Simulation summary

compound  space group  system  theory  volume [Å³/atom]  observed
orthorhombic LaNb₃O₆ (lanthanum niobium oxide)  Immm, orthorhombic  -  DFT (r2SCAN)  12.8  -
tetragonal YMgS₂F  P4/nmm, tetragonal  -  DFT (r2SCAN)  17.0  -
monoclinic CsSnAs (cesium tin arsenide)  C2/m, monoclinic  -  r2SCAN+rVV10  35.7  -
La7As8  R-3  -  DFT (r2SCAN)  30.0  -
Ti2Cu3  I4/mmm  -  DFT (r2SCAN)  13.6  volume 13.77 Å³/atom (diffraction)
trigonal NaLi₂LuP₂ (sodium lithium lutetium phosphide)  P3̄m1, trigonal  -  DFT (r2SCAN)  17.2  -
monoclinic Cs₃Co₃FeO₈ (cesium cobalt iron oxide)  P2, monoclinic  -  r2SCAN+U  19.1  -
tetragonal intermetallic Ni₄BeAl  P4/mmm, tetragonal  -  DFT (r2SCAN)  10.2  -
wolframite-type GaNbO₄  -  -  HSEsol  10.3  GaNbO4 (C2): volume 12.59 Å³/atom (diffraction)
rhombohedral intermetallic Ce₂RuIr₃  R3̄m, rhombohedral  no spin  DFT (r2SCAN)  18.1  -
Tl2Cd3Te4  P42/nnm  -  r2SCAN+rVV10  33.0  -
orthorhombic ReNiP (rhenium nickel phosphide)  Pnma, orthorhombic  -  DFT (r2SCAN)  11.9  -
trigonal Pr₃Mg₅Te₈ (praseodymium magnesium telluride)  P3m1, trigonal  -  DFT (r2SCAN)  33.6  -
orthorhombic CoPd₂Te₂ (cobalt palladium telluride)  Ibam, orthorhombic  -  DFT (r2SCAN)  18.4  -
α-C2SH (Ca₂SiO₃(OH)₂)  -  -  DFT (r2SCAN)  11.5  volume 11.61 Å³/atom (diffraction)
HgAl2Te4  I-4  -  DFT (r2SCAN)  32.9  -